Computed values

Compound & System & Method & Average volume per atom [A^3/atom] & experimental value \\
\hline
zincblende CuO & +1.2% uniaxial strain along [110] & DFT (LDA) & 10.7 & unstrained CuO (C2/c): volume 10.11 Å³/atom (diffraction) \\